PBEsol gives Mg2PtAl (space group F-43m) a volumetric mass density of 7.02 g/cm³ and an electronic density of states at the Fermi level N(EF) of 0.26 per eV per atom.
Experimentally, AgI (P63mc) has a band gap of 2.8 eV. HSE06 predicts that silver(I) iodide (space group Fm3̄m) has a calculated E_gap of 1.74 eV.
PBEsol, for the best-conducting or the mean polarisation gives intermetallic MgPt₂ZnSn₂ (space group P4̄m2) (wavelength: 633, thickness: 10) a ħω_p of the lowest plasmon (most conductive polarisation or polarisation average) of 14.42 eV.
PBEsol gives Pd5Cd4Si (space group P4/mmm) a volume of 15.9 Å^3/atom.
r2SCAN+rVV10 predicts that Sn2WO6 (space group P3) has a net magnetization of 0.00 μB/atom.
r2SCAN gives Pd₅AgP (palladium silver phosphide) (space group P4/mmm) a volumetric mass density of 10.38 g/cm³, a cohesive energy per atom of 4.13 eV atom⁻¹ and an electronic density of states at the Fermi level N(EF) of 0.359 per eV per atom.
PBEsol gives La₂AlSiH₃ (space group Pm) a formation energy from the elements of -0.68 eV atom⁻¹.
r2SCAN gives Ti₂TaC₃ (titanium tantalum carbide) (space group P6₃/mmc) a volumetric mass density of 8.28 g/cm³, an E_compound − E_competing phases of 82 meV/atom, a cohesive energy per atom of 7.56 eV atom⁻¹ and an electronic density of states at the Fermi level N(EF) of 0.38 per eV per atom.
Experiment gives LiCoO2 (R-3m) a thermal conductivity of 4 W/(m K) (polycrystal, 280 K, steady-state). Boltzmann equation in r2SCAN+U predicts that HT-lithium cobaltate has an average lattice thermal conductivity at room temperature (r2SCAN+U) of 30.2 W/(m·K), a coherence fraction κC/κL at room temperature (r2SCAN+U, BTE) of 1 %, a lowest directional κL at room temperature (r2SCAN+U, phonon BTE) of 8.42 W/(m·K), a κ_lat anisotropy ratio (max/min) at room temperature from BTE calculations using r2SCAN with a Hubbard U correction of 4.88 and a r2SCAN+U BTE mode-averaged phonon linewidth normalized by frequency at room temperature of 1.4 %.
r2SCAN+D4 gives iodine dioxide fluoride (space group P2₁2₁2₁) a volumetric mass density of 5.08 g/cm³ and an E_compound − E_competing phases of -20 meV/atom.
r2SCAN predicts that Tl₃ScF₆ (thallium scandium fluoride) (space group R3̄) has an εs of 21.5.
r2SCAN predicts that intermetallic LaMgNiIn₃ (space group Cmcm) has a calculated E_gap of 0.00 eV.
DD-RSH-CAM with spin-orbit coupling gives CaGa₂Se₂Br₂ (space group P3m1) a calculated E_gap of 2.57 eV.
optB86b-vdW predicts that Ge2Sb2Se3S2 (space group P-3m1) has a volumetric mass density of 5.34 g/cm³ and an E_compound − E_competing phases of 21 meV/atom.
r2SCAN gives Na₄B₂O₅ (space group C2/c) an ion-clamped dielectric constant of 2.35, a lowest optic-mode frequency ω_opt,min of 83 cm-1, a max. Gamma-point phonon frequency (incl. LO/TO splitting) of 1448 cm-1 and a Pekar factor 1/ε∞ − 1/ε_0 of 0.261.
r2SCAN predicts that LiAuAs₂I₈ (space group P1) has a formation energy from the elements of -0.36 eV atom⁻¹.